DFT results

formula	symmetry	system	functional	remark	result	measured
Nb3AsP2	C2	-	DFT (r2SCAN)	-	unit-cell edge length a 4.778 angstrom; b lattice parameter 11.58 angstrom; c lattice constant 7.534 angstrom	-
Bi2SnPb	P3m1	-	DFT (PBE)	-	unit-cell edge length a 5.053 angstrom; c lattice constant 6.987 angstrom; ρ 7.994 g cm⁻³; nearest-neighbor distance averaged over all atoms 3.159 angstrom; shortest interatomic distance 3.157 angstrom	-
GaIn3Te4	P3m1	Cd dopant on an In site (Cd_In) (site 2 of 3), substituted fraction x = 1/12	PBE+D3(BJ)	-	unit-cell edge length a 4.262 angstrom; c lattice constant 17.24 angstrom; avg. dopant–NN distance (4 neighbors) 2.801 angstrom; ΔV/V (per-atom volumes) -0.975 %	-
HgCd3S2Se2	Pmm2	P dopant on a S site (P_S) (next to 2 Cd and 2 Hg), substituted fraction x = 1/8	DFT (r2SCAN)	-	unit-cell edge length a 4.253 angstrom; b lattice parameter 4.224 angstrom; c lattice constant 12.14 angstrom; avg. dopant–NN distance (4 neighbors) 2.485 angstrom; ΔV/V (per-atom volumes) -0.156 %	-
NiCoSi4	Pmmn	-	DFT (PBE)	-	unit-cell edge length a 3.795 angstrom; b lattice parameter 5.388 angstrom; c lattice constant 7.624 angstrom	-
D023 zirconium trialuminide	I4/mmm	Zn dopant on an Al site (Zn_Al) (site 2 of 3), Zn doping level: 3.33%	DFT (r2SCAN)	-	unit-cell edge length a 3.998 angstrom; c lattice constant 17.20 angstrom; avg. dopant–NN distance (12 neighbors) 2.909 angstrom; ΔV/V (per-atom volumes) -0.126 %	-
Zn2GeSiN4	Pc	-	DFT (PBEsol)	-	unit-cell edge length a 5.109 angstrom; b lattice parameter 6.330 angstrom; c lattice constant 5.338 angstrom; β (conventional cell) 90.02 °	-
titanium(IV) sulfide (TiS2)	I4_1/amd	-	DFT (PBEsol)	-	unit-cell edge length a 6.799 angstrom; c lattice constant 9.615 angstrom	-
Hf2SrBaO6	Cmmm	Fe dopant on a Hf site (Fe_Hf), Fe doping level: 12.5%	DFT (r2SCAN)	doubtful	unit-cell edge length a 8.163 angstrom; b lattice parameter 8.259 angstrom; c lattice constant 4.140 angstrom; avg. dopant–NN distance (6 neighbors) 1.984 angstrom; ΔV/V (per-atom volumes) -1.861 %	-
NbWC	P3m1	Ta substituting for W, 1 in 9	DFT (PBEsol)	-	unit-cell edge length a 3.082 angstrom; c lattice constant 4.772 angstrom; avg. dopant–NN distance (3 neighbors) 2.149 angstrom; ΔV/V (per-atom volumes) 0.526 %	-
fcc iridium	-	-	DFT (PBEsol)	-	unit-cell edge length a 3.830 angstrom; ρ 22.73 g cm⁻³; nearest-neighbor distance averaged over all atoms 2.708 angstrom; shortest interatomic distance 2.708 angstrom	a = 3.839 Å (293 K), density = 22420 kg/m³, or 22.42 g/cm³ (at STP)
Ga2In3P5	Cm	-	DFT (PBE)	-	unit-cell edge length a 7.079 angstrom; b lattice parameter 4.088 angstrom; c lattice constant 16.88 angstrom	-
SnFe3	P6_3/mmc	-	DFT (PBEsol)	-	unit-cell edge length a 5.364 angstrom; c lattice constant 4.248 angstrom; ρ 8.982 g cm⁻³; nearest-neighbor distance averaged over all atoms 2.503 angstrom; shortest interatomic distance 2.442 angstrom	a = 5.44, c = 4.36 Å (D0_19, oxygen-stabilised phase)
TiSnBa2O6	Fm-3m	Bi dopant on a Ti site (Bi_Ti), substituted fraction x = 1/4	DFT (PBEsol)	-	unit-cell edge length a 8.224 angstrom; avg. dopant–NN distance (6 neighbors) 2.130 angstrom; ΔV/V (per-atom volumes) 4.018 %	-
MoTe4Br	P-1	-	r2SCAN+rVV10	-	unit-cell edge length a 6.848 angstrom; b lattice parameter 7.890 angstrom; c lattice constant 7.955 angstrom; ρ 6.218 g cm⁻³; nearest-neighbor distance averaged over all atoms 2.758 angstrom; average spacing between adjacent layers 6.597 angstrom	-
TaSi5C6	P3m1	Al dopant on a Si site (Al_Si) (site 4 of 5), substituted fraction x = 1/20	DFT (PBEsol)	-	unit-cell edge length a 3.129 angstrom; c lattice constant 15.62 angstrom; avg. dopant–NN distance (4 neighbors) 1.980 angstrom; ΔV/V (per-atom volumes) 0.673 %	-
GeSi3	P3m1	-	DFT (PBEsol)	-	unit-cell edge length a 3.861 angstrom; c lattice constant 19.16 angstrom	-
NbWMo	P3m1	-	DFT (r2SCAN)	-	unit-cell edge length a 4.522 angstrom; c lattice constant 2.776 angstrom	-
PtTiSi	Pnma	-	DFT (PBEsol)	-	unit-cell edge length a 6.308 angstrom; b lattice parameter 3.784 angstrom; c lattice constant 7.339 angstrom; ρ 10.28 g cm⁻³; nearest-neighbor distance averaged over all atoms 2.466 angstrom; shortest interatomic distance 2.386 angstrom	a = 6.336, b = 3.802, c = 7.337 Å (powder XRD, on the paper's own axes)
2H-tin(IV) sulfide	-	Ga dopant on a Sn site (Ga_Sn), substituted fraction x = 1/9	PBE+D3(BJ)	-	unit-cell edge length a 3.666 angstrom; c lattice constant 5.580 angstrom; avg. dopant–NN distance (6 neighbors) 2.501 angstrom; ΔV/V (per-atom volumes) -3.827 %	-
MoWGeSi3	P4mm	-	DFT-LDA	-	unit-cell edge length a 3.207 angstrom; c lattice constant 7.869 angstrom	-
PdTi2ZrSi4	Pm	-	DFT (PBE)	-	unit-cell edge length a 5.088 angstrom; b lattice parameter 3.722 angstrom; c lattice constant 6.656 angstrom	-
hafnia (HfO2)	Pbca	-	DFT (PBE)	-	unit-cell edge length a 5.192 angstrom; b lattice parameter 5.338 angstrom; c lattice constant 10.23 angstrom; ρ 9.862 g cm⁻³; nearest-neighbor distance averaged over all atoms 2.110 angstrom; shortest interatomic distance 2.068 angstrom	a = 5.06, b = 10.017, c = 5.228 Å (diffraction, on the paper's own axes); HfO2 (phase not stated): density = 10.108 g/cm³ (X-ray diffraction)
Ga3InTe2Se2	P3m1	Sn dopant on an In site (Sn_In), Sn doping level: 11.1%	r2SCAN+D3(BJ)	-	unit-cell edge length a 3.992 angstrom; c lattice constant 16.63 angstrom; avg. dopant–NN distance (4 neighbors) 2.674 angstrom; ΔV/V (per-atom volumes) 0.104 %	-
PtIrO4	P-3m1	(0001) biaxial strain, ε_∥ = -1.6%	PBE+D3(BJ)	-	unit-cell edge length a 3.094 angstrom; c lattice constant 8.518 angstrom	-
AlGaNP	P3m1	-	DFT (PBE)	-	unit-cell edge length a 3.544 angstrom; c lattice constant 5.857 angstrom; ρ 3.692 g cm⁻³; nearest-neighbor distance averaged over all atoms 2.050 angstrom; shortest interatomic distance 1.895 angstrom	-
AlInSb2	P3m1	-	DFT (PBEsol)	-	unit-cell edge length a 4.470 angstrom; c lattice constant 7.363 angstrom	-
InTi2N	P6_3/mmc	Zn dopant on an In site (Zn_In), Zn doping level: 25%	DFT (PBEsol)	-	unit-cell edge length a 3.040 angstrom; c lattice constant 13.69 angstrom; avg. dopant–NN distance (12 neighbors) 2.912 angstrom; ΔV/V (per-atom volumes) -2.271 %	-
SnSi4C5	P3m1	-	DFT (PBEsol)	-	unit-cell edge length a 3.174 angstrom; c lattice constant 13.05 angstrom	-
In4As3P	P-42m	Se substituting for P, under +1.6% of biaxial strain in the (001) plane, 1 in 4	DFT (PBE)	-	unit-cell edge length a 6.231 angstrom; c lattice constant 6.105 angstrom; avg. dopant–NN distance (4 neighbors) 2.810 angstrom; ΔV/V (per-atom volumes) 1.365 %	-
ReTaS2Te2	Imm2	-	DFT (r2SCAN)	-	unit-cell edge length a 7.097 angstrom; b lattice parameter 7.598 angstrom; c lattice constant 10.28 angstrom	-
Mo5W3N8	Cm	Mn dopant on a W site (Mn_W) (site 1 of 3), substituted fraction x = 1/6	DFT (PBE)	doubtful	unit-cell edge length a 9.931 angstrom; b lattice parameter 5.719 angstrom; c lattice constant 5.666 angstrom; avg. dopant–NN distance (6 neighbors) 2.139 angstrom; ΔV/V (per-atom volumes) -1.200 %	-